First-principles data

Compound & Symmetry & Theory & Result & measured \\
\hline
TiRhCoAl & #99 & DFT-PBE & mean density of states in a window of roughly ±0.2 eV centred on EF 0.656 states/eV per atom; mean magnitude of the group velocity on the Fermi surface 2.606 10⁵ m/s & - \\
B3 BeS & - & DFT-PBEsol & compression modulus 97 GPa & bulk modulus 105 GPa \\
In2AlSb2As & #119 & PET-OMAD-S (machine-learned potential) & VRH shear modulus G 24.26 GPa; VRH-averaged elastic modulus E 62.38 GPa; elastic stiffness constant C11 87.09 GPa; elastic stiffness constant C12 20.81 GPa; elastic stiffness constant C13 37.62 GPa; elastic stiffness constant C33 70.50 GPa & - \\
half-Heusler LuPdSb & #216 & DFT (LDA) & volume 22 Å3/atom & - \\